Computed values

1. InGaZnO4 [R3m]: PBEsol0 theoretical band gap 3.62 eV; vs expt.: InGaZnO4 (R-3m): band gap = 3.27 eV (powder, optical gap)
2. BiLi2O6Ta [R3, No. 146], +0.5% biaxial strain in the (0001) plane: r²SCAN lattice constant a 5.238 Å, lattice constant c 13.96 Å, density 7.505 g/cm³, mean distance to the nearest neighbour 1.978 Å, shortest distance from Ta to its first shell of neighbours 1.942 Å, longest distance from Ta to its first shell of neighbours 2.036 Å
3. OSZn2 [Cm, No. 8]: SevenNet-l3i5 (machine-learned potential) lowest optical phonon at the zone centre (negative if imaginary) 71.79 cm⁻¹
4. Mg2BeHgZn2Te6 [C2], +2.25% shear strain between [100] and [010]: PBEsol (remark: without LO-TO splitting) highest zone-center phonon frequency 440 cm-1